DFT results

- V₆AsN₂ (space group P312): PET-OMAD-S (machine-learned potential) (remark: without LO-TO splitting) highest zone-center phonon frequency 657 cm⁻¹
- Zn2SeTe (space group R3m), -1% biaxial strain in the (0001) plane: PET-MAD-S 1.6 (machine-learned potential) (remark: without LO-TO splitting) highest zone-center phonon frequency 209 cm⁻¹
- lanthanum oxide (space group P3̄m1), biaxially strained by +2.4% in the (101̄0) plane: LDA (remark: without LO-TO splitting) highest zone-center phonon frequency 443 cm⁻¹ [measured: unstrained La2O3 (P-3m1): highest zone-centre phonon 408 cm⁻¹ (single crystal, Raman spectroscopy)]
- half-Heusler TiCoAs: PBE (remark: without LO-TO splitting) highest zone-center phonon frequency 279 cm⁻¹